DFT results

## CdAs2 in P43212
r²SCAN results
remark: doubtful: the k-mesh, or the interpolation on it, may be too coarse
low-frequency dielectric constant: 13
experimental value: CdAs2 (I4122): static permittivity = 17 (in the basal plane, 295 K, far-infrared reflectivity)